[GGA-PBE] Ti2CrN3 (space group Immm), (010) surface, 4.2 Å film: mean nearest-neighbour (NN) spacing = 2.039 Å, vertical distance between the film's topmost and bottommost nuclei = 2.443 Å, minimum atomic pair distance r_min = 2.010 Å
[GGA-PBE] TiTaN2 (space group P-3m1), (10-10) surface, 5.1 Å film: mean nearest-neighbour (NN) spacing = 2.063 Å, vertical distance between the film's topmost and bottommost nuclei = 3.738 Å, minimum atomic pair distance r_min = 1.992 Å
[HSE06] Sn₃SeTe₂ (space group P-3m1, no. 164): calculated electronic band gap = 0.00 eV
[GGA-PBE] Cs₂HgO₂ (110) surface (space group I4/mmm, no. 139), 6.4 Å slab: mean nearest-neighbour (NN) spacing = 2.334 Å, vertical distance between the film's topmost and bottommost nuclei = 3.250 Å, minimum atomic pair distance r_min = 1.990 Å
[PBE0@PBE] beta-Si₃N₄ (0001) surface, 4.4 Å slab: calculated lowest direct bandgap = 3.573 eV [experimental value: bulk Si3N4 (cubic spinel, Fd-3m): band gap = 4.8 eV (powder, soft X-ray absorption and emission spectroscopy)]
[PET-MAD-S 1.6 (machine-learned potential)] vacancy-ordered double perovskite Cs₂HfCl₆ (111) surface, 11.9 Å slab: surface energy γ = 0.07 J/m^2
[optB86b-vdW] HfSeTe (space group P3m1), sheet, 1 layer: cleavage energy Ecl = 0.38 J/m^2
[r²SCAN] ordered Mg₀.₂₅Zn₀.₇₅S (space group Pmm2, no. 25), P-for-S substitution (P_S) (next to 2 Mg and 2 Zn), doped with 25% phosphorus and biaxially strained by +3% in the (001) plane (remark: doubtful): total spin magnetic moment of the cell = 0.209 μ_B, largest atomic spin magnetic moment = 0.073 μ_B
[LDA] Ni₃PtSi₄ (space group Pm, no. 6), Ag-for-Ni substitution (Ag_Ni) (site 2 of 3), 1 out of 12 (remark: doubtful: it includes the strain energy of another functional's geometry): substitution energy = 2.67 eV
[LDA] beta-GaS, Ge-for-Ga substitution (Ge_Ga), 1-in-16 doping, with -2.25% equibiaxial strain parallel to (0001) (remark: doubtful: it includes the strain energy of another functional's geometry): substitution energy = 1.78 eV
[GGA-PBE] ordered Ga₀.₈Al₀.₂N (100) surface (space group I-4, no. 82), 7.1 Å slab: conduction band minimum below the vacuum level = 5.46 eV
[HSE06@PBE] ordered Mg₀.₇₅Zn₀.₂₅O, film with its surfaces parallel to the (100) planes, thickness t ≈ 8 Å: ionization potential = 6.24 eV
[rSCAN] ordered Si₀.₅Ge₀.₅O₂ (space group Pnc2, no. 30) (remark: doubtful: it includes the strain energy of another functional's geometry): GeO₂–SiO₂ mixing energy (Pbcn endmembers as reference) = 18.11 meV atom⁻¹
[GGA-PBEsol] BiFeO₃ (11-20) surface (space group R3c, no. 161), 5.5 Å slab (remark: not the ground state; doubtful: differences from other cells or methods may come from unequal k-meshes, smearings or other settings): largest atomic spin magnetic moment = 2.729 μ_B
[r²SCAN] Rb₂SbCl₆ (space group Fm-3m, no. 225): calculated electronic band gap = 0.00 eV
[LDA] MoSiC₂ (space group P3m1, no. 156) (remark: doubtful: it includes the strain energy of another functional's geometry): E_f = 0.30 eV atom⁻¹
[HSE06] YSc₅N₆ (space group P2/m, no. 10), neutral Y antisite on the Sc site (Y_Sc) (site 2 of 3), supercell size: 24 atoms: calculated maximum bandgap in the neighbourhood of the Fermi energy = 0.901 eV, calculated gap between the highest occupied and lowest unoccupied levels = 0.901 eV
[rev-vdW-DF2] orthorhombic MoO₃, two-dimensional (2D) nanosheet, 2 monolayers: mean nearest-neighbour (NN) spacing = 1.769 Å, separation of the outermost nuclei along the surface normal = 13.50 Å, average layer-to-layer distance = 7.194 Å
[PBE+D3(BJ)] LaSO (110) surface (space group Cmce, no. 64), 8.2 Å slab: conduction band minimum below the vacuum level = 1.84 eV
[GGA-PBEsol] cubic BaPtAs, neutral vacant Pt site (Va_Pt), supercell size: 24 atoms: mean radial displacement of the defect's first coordination shell (positive outward) = -0.019 Å, largest host-atom relaxation distance = 0.070 Å
[GGA-PBE] zinc blende GaSb (110) surface, 10.8 Å slab: ionization potential = 4.34 eV [experimental value: ionisation energy = 4.79 eV (single crystal, (110) face, 1x1 surface)]
[PET-OMat-S (machine-learned potential)] Mn₂FeNi (110) surface (space group P4mm, no. 99), 3.5 Å slab: surface energy γ = 2.43 J/m^2
[RPBE] ordered Sb₂Se₁.₅S₁.₅, two-dimensional (2D) nanosheet: conduction band minimum below the vacuum level = 4.18 eV
[GGA-PBE] LaAl₄ (100) surface (space group I4/mmm, no. 139), 4.3 Å slab (remark: doubtful): density of states within about 0.2 eV of the Fermi energy = 0.692 states/eV per atom
[GGA-PBE] NaLuS₂ (11-20) surface (space group R-3m, no. 166), 3.9 Å slab: calculated electronic band gap = 3.13 eV
[MACE-MPA-0+D3(BJ) (machine-learned potential)] HfSnO₄ (010) surface (space group Cmmm, no. 65), 10.2 Å slab: surface energy γ = 1.43 J/m^2
[RPBE] D022 TaAl₃ (100) surface (space group I4/mmm, no. 139), 3.8 Å slab (remark: doubtful): density of states within about 0.2 eV of the Fermi energy = 0.981 states/eV per atom
[GGA-PBE] BaSr2Ti3O9 (space group P-3m1): calculated maximum bandgap in the neighbourhood of the Fermi energy = 1.797 eV, calculated gap between the highest occupied and lowest unoccupied levels = 1.797 eV
[LDA] wurtzite ZnS (10-10) surface (space group P6₃mc, no. 186), 6.5 Å slab: ionization potential = 6.08 eV [experimental value: ZnS (phase not stated): ionisation energy = 7.5 eV]
[GGA-PBE] GeSi4 (space group C2/m), (001) surface, 8.3 Å film, hydrogen-capped: ionization potential = 5.04 eV
[mBJ] ordered YSc₀.₅In₀.₅N₂ (space group Pmmm, no. 47), Si-for-N substitution (Si_N) (next to 2 In, 2 Sc and 2 Y), 1 out of 16: total spin magnetic moment of the cell = 1 μ_B, largest atomic spin magnetic moment = 0.264 μ_B
[LDA] HfMoCN (11-20) surface (space group P3m1, no. 156), 5.9 Å slab: density of states within about 0.2 eV of the Fermi energy = 0.601 states/eV per atom